Calculated properties

## In₂GaAlSb₄ [Pmm2], +2% biaxial strain parallel to (001)
PBEsol+D3 results
strain energy: 5.086 meV per atom
average of the two in-plane principal stresses (tension taken as positive): 1.274 GPa

## yttria (Y₂O₃) [P2₁/m], +0.75% biaxial strain parallel to (010)
PBE results
computed smallest direct gap: 2.844 eV
experimental value: unstrained Y2O3 (Ia-3): band gap 5.6 eV (approximate value)

## LaYAl₂O₆ [R32], uniaxially strained by +3.6% along [112̄0]
r2SCAN results
uniaxial stress (+ tensile, − compressive): 10.59 GPa

## chromium niobate (CrNbO₄) [Pmn2₁]
PBEsol results
lowest optical phonon frequency at Γ (imaginary shown as negative): 44.83 cm⁻¹

## CsAu₂Br₃ [Cmcm]
HSE06@PBE results
computed smallest direct gap: 2.382 eV

## ZrNb5N6 [P-6m2]
PBEsol results
theoretical density: 8.380 g/cm^3
⟨dNN⟩: 2.190 Å
lattice parameter a: 2.980 Å
lattice parameter c: 16.49 Å

## In₂AsAl₂N₅ [R3m]
PET-OMat-S (machine-learned potential) results
B0: 128 GPa

## MoCr₂BiO₈ [C2/m]
r2SCAN results
magnetic moment per atom: 0.42 μB/atom

## La3Fe7Pt2 [R-3m]
PBE results
magnetic moment per atom: 0.00 μB/atom

## beta-scandium
MS2 results
density of states within about 0.2 eV of the Fermi energy: 2.320 states/eV per atom
mean magnitude of the group velocity on the Fermi surface: 2.295 10⁵ m/s

## Cs2SnGeCl6 [P4/mmm]
PET-MAD-S 1.6 (machine-learned potential) results
arithmetic mean of the Voigt and Reuss shear moduli: 12.71 GPa
Hill Young's modulus EH: 32.84 GPa
elastic stiffness c11: 54.13 GPa
elastic stiffness c12: 12.16 GPa
elastic stiffness c13: 11.64 GPa
elastic stiffness c33: 57.73 GPa

## La₂CdPb [Amm2]
PBE results
mean magnitude of the group velocity on the Fermi surface: 1.826 10⁵ m/s

## rubidium-intercalated graphite (RbC₈), uniaxially strained by -1.5% along [010]
r2SCAN results
lattice parameter a: 4.968 Å
b lattice parameter: 8.455 Å
lattice parameter c: 22.59 Å
theoretical density: 2.541 g/cm^3
⟨dNN⟩: 1.605 Å
shortest center-to-vertex distance in the Rb coordination polyhedron: 3.156 Å
experimental value: RbC8 (Fddd): a = 4.95, c = 22.78 Å (on the paper's own axes)

## lead(II) sulfide (PbS) [Fm3̄m], lattice parameters set to PbSe values
SevenNet-0 (machine-learned potential) results
vL (polycrystal): 2.945 km/s
polycrystalline shear wave velocity: 1.647 km/s
θD from elastic constants: 175.4 K
experimental value: unstrained PbS (Fm-3m): longitudinal speed of sound 3450 m/s (300 K, ultrasonic pulse-echo), transverse speed of sound 2.05 km/s (from the shear modulus and density), Debye temperature 229 K (from elastic constants)

## Ni2Cu5 [C2/m]
CHGNet 0.3.0 (machine-learned potential) results
average volume per atom: 11.4 A^3/atom

## KAgBrI [R3m]
MACE-MPA-0 (machine-learned potential) results
remark: without LO-TO splitting
highest optical phonon frequency at Γ: 117 cm⁻¹

## Zr₂Nb₂MoC₅ [R3̄m], +3% biaxial strain parallel to (112̄0)
r2SCAN results
computed E_gap: 0.00 eV

## B₂NAs [R3m]
MACE-MPA-0 (machine-learned potential) results
average volume per atom: 10.0 A^3/atom

## Na₂PdC₂ [P3̄m1], -1% biaxial strain parallel to (0001)
HSE06@PBE results
computed smallest direct gap: 1.732 eV
experimental value: unstrained Na2PdC2 (P-3m1): smallest direct gap 2.09 eV (powder, diffuse reflectance)

## TaNbN₂ [Pmma], uniaxially strained by +1% along [010]
LAK results
density of states within about 0.2 eV of the Fermi energy: 0.145 states/eV per atom

## PrBiSe₂Cl₂ [P4mm]
HSE06 results
maximum spin magnetic moment on a single atom: 1.908 μ_B

## In3P2As [C2221]
PBEsol+D3 results
B0: 64 GPa

## La₂CuMg [P4/mmm]
PBE results
theoretical density: 5.477 g/cm^3
⟨dNN⟩: 3.238 Å
lattice parameter a: 3.783 Å
lattice parameter c: 7.747 Å
⟨d⟩ from the Mg site to its 14 NNs: 3.605 Å

## As₃In₂GaSe₆Te₃, two-dimensional (2D) nanosheet
PBEsol results
⟨dNN⟩: 2.681 Å
thickness d from the bottommost to the topmost atom: 6.389 Å
lattice parameter a: 6.737 Å
⟨d⟩ from the As site to its 6 NNs: 2.785 Å

## MnAl₃O₆ [R3]
PBEsol results
formation energy per atom: -2.69 eV/atom

## SmCo₂Al₃ [P6/mmm], +1% biaxial strain parallel to (0001)
WC results
magnetic moment per atom: 1.02 μB/atom

## ZrSnSe₄ [P2/m], lattice parameters set to TiSnSe₄ values
LDA results
density of states within about 0.2 eV of the Fermi energy: 0.261 states/eV per atom

## MgHgSe₂ [R3m]
PET-OMat-S (machine-learned potential) results
average volume per atom: 28.8 A^3/atom

## BaCd₂P₂ [P3̄m1]
PET-OMAD-S (machine-learned potential) results
remark: without LO-TO splitting
highest optical phonon frequency at Γ: 254 cm⁻¹
experimental value: highest zone-centre phonon 262 cm⁻¹ (powder, Raman)

## O'3-sodium nickelate, -1.2% biaxial strain parallel to (001)
SevenNet-l3i5 (machine-learned potential) results
average volume per atom: 10.1 A^3/atom
experimental value: unstrained NaNiO2 (C2/m): volume 9.98 Å³/atom (diffraction)

## ZrTiGe₂ [Pmma]
PBEsol results
lattice parameter a: 7.589 Å
b lattice parameter: 3.821 Å
lattice parameter c: 4.733 Å
theoretical density: 6.881 g/cm^3
⟨dNN⟩: 2.695 Å
shortest center-to-vertex distance in the Ti coordination polyhedron: 2.694 Å

## titanium diselenide (TiSe₂) [P3̄m1], lattice parameters set to HfSe₂ values
LDA (VWN)+SOC results
mean magnitude of the group velocity on the Fermi surface: 2.656 10⁵ m/s